According to MACE-MPA-0+D3(BJ) (machine-learned potential), In₂GaAlS₆ in #8 has a minimum optical phonon frequency ω_min at the Γ point (imaginary modes negative) of 45.01 cm⁻¹.

According to PBEsol, CdZnSeTe in #160 (lattice parameters set to MgZnSeTe values) has a minimum optical phonon frequency ω_min at the Γ point (imaginary modes negative) of 34.61 cm⁻¹.

At the MACE-MPA-0 (machine-learned potential) level, Mg2AsBr in R-3m shows a minimum optical phonon frequency ω_min at the Γ point (imaginary modes negative) of -40.84 cm⁻¹.

At the PBE+D3(BJ) level, MoSeTe in #187 shows a minimum optical phonon frequency ω_min at the Γ point (imaginary modes negative) of 31.47 cm⁻¹.

According to PET-OMat-S+D3(BJ) (machine-learned potential), monoclinic indium monoselenide in #12 (at 1 GPa) (remark: doubtful: it relaxed to a cell whose proportions differ from the given one's by over 8%) has a minimum optical phonon frequency ω_min at the Γ point (imaginary modes negative) of 16.62 cm⁻¹.

At the SevenNet-0 (machine-learned potential) level, Ba4Sb3 in I-43d shows a minimum optical phonon frequency ω_min at the Γ point (imaginary modes negative) of 29.58 cm⁻¹.

According to LDA, MgZn₃O₄ in #12 has a minimum optical phonon frequency ω_min at the Γ point (imaginary modes negative) of 135.7 cm⁻¹.

According to r2SCAN, KLiTa₂O₆ in #146 has a minimum optical phonon frequency ω_min at the Γ point (imaginary modes negative) of 40.05 cm⁻¹.

At the PET-OMAD-S (machine-learned potential) level, AuCu3-type YIn3 in Pm-3m shows a minimum optical phonon frequency ω_min at the Γ point (imaginary modes negative) of 93.84 cm⁻¹.

At the MACE-MPA-0 (machine-learned potential) level, Cu₂InGaO₄ in #164 shows a minimum optical phonon frequency ω_min at the Γ point (imaginary modes negative) of 44.69 cm⁻¹.

At the non-SCC DFTB (tight binding) level, SiO2 in P6422 (+0.8% biaxial strain in the (0001) plane) shows a minimum optical phonon frequency ω_min at the Γ point (imaginary modes negative) of -36.88 cm⁻¹.

According to PBEsol, LaSc in #123 ((001)-plane biaxial strain: +1%) has a minimum optical phonon frequency ω_min at the Γ point (imaginary modes negative) of 159.5 cm⁻¹.

According to GFN1-xTB (tight binding), GeSi₂ in #44 ((001)-plane biaxial strain: -0.8%) has a minimum optical phonon frequency ω_min at the Γ point (imaginary modes negative) of 84.92 cm⁻¹.

According to GFN1-xTB (tight binding), ZrGeSi₄N₈ in #160 has a minimum optical phonon frequency ω_min at the Γ point (imaginary modes negative) of 157.2 cm⁻¹.

According to PBEsol, TlSbS2 in R-3m has a minimum optical phonon frequency ω_min at the Γ point (imaginary modes negative) of 48.09 cm⁻¹.

At the MACE-MPA-0 (machine-learned potential) level, LiMoSO in #160 shows a minimum optical phonon frequency ω_min at the Γ point (imaginary modes negative) of -66.05 cm⁻¹.

At the MACE-MPA-0 (machine-learned potential) level, TaNb₂P₃ in #71 shows a minimum optical phonon frequency ω_min at the Γ point (imaginary modes negative) of -81.38 cm⁻¹.

At the PBE level, GaAl₂AsSb₂ in #156 shows a minimum optical phonon frequency ω_min at the Γ point (imaginary modes negative) of 44.92 cm⁻¹.

At the PBE+rVV10L level, rock-salt lead(II) selenide in #225 ((001)-plane biaxial strain: +1%) shows a minimum optical phonon frequency ω_min at the Γ point (imaginary modes negative) of 30.81 cm⁻¹.

According to optB88-vdW, platinum(IV) sulfide (PtS₂) in #164 (ε_[11̄00] = +3%, uniaxial) has a minimum optical phonon frequency ω_min at the Γ point (imaginary modes negative) of 278.8 cm⁻¹.

At the PBEsol level, VMoN2 in P-6m2 (+2% biaxial strain in the (0001) plane) shows a minimum optical phonon frequency ω_min at the Γ point (imaginary modes negative) of 146.0 cm⁻¹.

At the PBEsol level, lanthanum scandate (LaScO₃) in #156 (lattice parameters set to LaYO₃ values) shows a minimum optical phonon frequency ω_min at the Γ point (imaginary modes negative) of 115.8 cm⁻¹, an average high-frequency dielectric constant of 4.956, a mean long-wavelength refractive index of 2.226 and a signed birefringence (nε − nω) of -0.043. Measurements on LaScO3 (Pnma) find a refractive index of 2.11 (film, ellipsometry at 400 nm).

According to PET-OMat-S (machine-learned potential), CoPd₂Si₆ in #164 has a minimum optical phonon frequency ω_min at the Γ point (imaginary modes negative) of 51.93 cm⁻¹.

According to PET-OMat-S (machine-learned potential), cubic lanthanum aluminum oxide in #221 ((111)-plane biaxial strain: +2%) has a minimum optical phonon frequency ω_min at the Γ point (imaginary modes negative) of 97.30 cm⁻¹.

According to revPBE+D4, MgS₂ in #194 has a minimum optical phonon frequency ω_min at the Γ point (imaginary modes negative) of 19.56 cm⁻¹.

At the LDA level, RuNiSi2 in P21 (+1.6% biaxial strain in the (100) plane, other dimensions held) shows a minimum optical phonon frequency ω_min at the Γ point (imaginary modes negative) of 128.1 cm⁻¹.

According to PBE, a sheet of HfSTe (+1% biaxial strain in its plane) has a minimum optical phonon frequency ω_min at the Γ point (imaginary modes negative) of 84.53 cm⁻¹.

According to PBEsol, alpha-B in R-3m (+3% uniaxial strain along [1-100]) has a minimum optical phonon frequency ω_min at the Γ point (imaginary modes negative) of 486.3 cm⁻¹, an average high-frequency dielectric constant of 9.525 and a mean long-wavelength refractive index of 3.086. Experimentally, unstrained B (beta-rhombohedral, R-3m) has an electronic permittivity of 8.4 (polycrystal, short-wavelength side of the 21 um absorption band). Experimentally, unstrained B (phase not stated) has a refractive index of 3.08.

According to PET-MAD-S 1.6 (machine-learned potential), Ti₂Al₃C₄ in #194 has a minimum optical phonon frequency ω_min at the Γ point (imaginary modes negative) of 65.36 cm⁻¹.

At the r2SCAN level, a two-dimensional crystal of PtAsF (uniaxial ΔL/L0 = +3% along the in-plane direction orthogonal to a shortest lattice vector) shows a minimum optical phonon frequency ω_min at the Γ point (imaginary modes negative) of 177.6 cm⁻¹.

At the GFN1-xTB (tight binding) level, ZrTi₂VC₄ in #47 shows a minimum optical phonon frequency ω_min at the Γ point (imaginary modes negative) of 193.2 cm⁻¹.

According to GFN1-xTB (tight binding), In2PAs in P-4m2 (+3% biaxial strain in the (001) plane, other dimensions held) has a minimum optical phonon frequency ω_min at the Γ point (imaginary modes negative) of 50.03 cm⁻¹.